r²SCAN predicts that Ho2ScHfB8 (space group P6/mmm) (remark: 4f moments left out) has a net moment of 0.00 μB/atom.

r²SCAN predicts that NdPa₂O₆ (space group P3̄m1) has a density of 9.41 g/cm³, an energy above competing phases of -2 meV/atom and a states at Fermi level of 0.26 per eV per atom.

r2SCAN fit to orders, Monte Carlo gives Ba₄Ru₃O₁₀ (space group Cmce) (transition: Néel) a Néel temperature by the fit to orders of 91 K. Experiment gives it a Néel temperature of 105 K (roughly).

r²SCAN gives Pb5Zr2Ti3O15 (space group Pmm2) a net moment of 0.00 μB/atom.

r²SCAN gives PbAs₂O₆ (space group C2/c) an energy of formation of -1.32 eV/atom.

G0W0 with spin-orbit coupling gives La₂OS₂ (space group R3̄m) a calculated band gap of 4.37 eV.

r²SCAN predicts that the (10-11) surface of Ti2FeAl3 (space group R-3m) has a surface energy of 1.74 J/m2.

r2SCAN+rVV10 predicts that TiO₂ (space group Pm3̄m) has a calculated band gap of 3.17 eV. Measurements on TiO2 (anatase, I41/amd) find a band gap of 3.29 eV.

r²SCAN predicts that the (312̄) facet of Sc₄TaC₄ (space group C2/m) has a surface energy of 1.37 J/m2.

r²SCAN predicts that Y₂ScAlO₆ (space group P2₁/c) has a hole self-trapping energy of 0.45 eV and a depth of the self-trapped hole's level of 1.52 eV.

r²SCAN gives Sc₄Co₇Sb₄ (space group P4̄3m) a density of 7.69 g/cm³, an energy above competing phases of 149 meV/atom, a cohesive energy of 4.41 eV/atom and a states at Fermi level of 0.33 per eV per atom.

PBE0 gives KSbO₃ (space group R3̄) a volume of 15.4 Å³/atom. When it is measured, the volume is 15.11 Å³/atom (diffraction).

r²SCAN gives BaLaYSiO3N2 (space group Fmmm) a shear modulus of 69 GPa and a Young's modulus of 176 GPa.

r²SCAN gives Nd₂Ni₂In (space group P4/mbm) a volume of 21.5 Å³/atom.

r2SCAN+U predicts that CuO (space group P4₂/m) has an energy of formation of -0.77 eV/atom. In the lab, CuO (C2/c) shows a formation enthalpy of -162 kJ/mol (single crystal, 298.15 K).

r2SCAN+U+rVV10 gives Co₃(HPO₃)₂(OH)₂ (space group R3̄m) an exfoliation energy of 12.8 meV/Å².

r2SCAN+rVV10 gives LiTlMg₂Zn₄S₈ (space group Pmn2₁) a net moment of 0.00 μB/atom.

HSE06 gives ScIn₅GaAl₅TeS₁₇ (space group P1) a calculated band gap of 2.37 eV.

r2SCAN+rVV10 gives KBaHgSeSF (space group Pmmn) a volume of 25.5 Å³/atom.

r²SCAN gives CuAl2-type FeGe₂ an energy of formation of 0.09 eV/atom.

r²SCAN predicts that the (001) facet of Hf₄TaN₄ (space group I4/m) has a work function of 2.92 eV.

r²SCAN gives NiIrGe₂ (space group C2/m) an energy of formation of -0.27 eV/atom.

r2SCAN+rVV10 gives Sn(SeO₄)₂ (space group P3̄) a net moment of 0.00 μB/atom.

r2SCAN+rVV10 gives Nb₂B₃Sb (space group Cmcm) a net moment of 0.00 μB/atom.

r2SCAN+rVV10 predicts that the (001) facet of Y₅Te₄Se₄ (space group P2/m) has a work function of 6.63 eV.

r²SCAN gives the (021) facet of Ba₁₆Pt₈O₂₃Se (space group Amm2) (remark: may be polar) a surface energy of 0.76 J/m2.

r2SCAN+rVV10 predicts that Sn9Te8 (space group P4/m) has a shear modulus of 11 GPa and a Young's modulus of 28 GPa.

r²SCAN predicts that HfNi6Si4 (space group P-6m2) has a mean energy of a set of vacancies of 1.29 eV.

HSE06 predicts that Mg₂PI (space group Pna2₁) has a calculated least direct gap of 3.06 eV, a calculated band gap with spin-orbit coupling of 2.99 eV, a density of 2.83 g/cm³ and an energy above competing phases of 138 meV/atom.

r2SCAN+rVV10 gives Li₄Cd₃Ga (space group P4̄m2) an elongation of the equilibrium shape of 1.03, a flatness of the equilibrium shape of 1, a mean surface energy of the equilibrium shape of 0.85 J/m², a formation energy of a 5 nm particle of -0.157 eV per atom and a sphericity of the equilibrium shape of 0.93.

r²SCAN predicts that the (201) facet of V₃O₂(BO₃) (space group P2₁2₁2) has an adsorption energy of whole H2 in r2SCAN of -0.33 eV.

r2SCAN+rVV10 gives HgScIO₆ (space group P312) a shear modulus of 27 GPa and a Young's modulus of 74 GPa.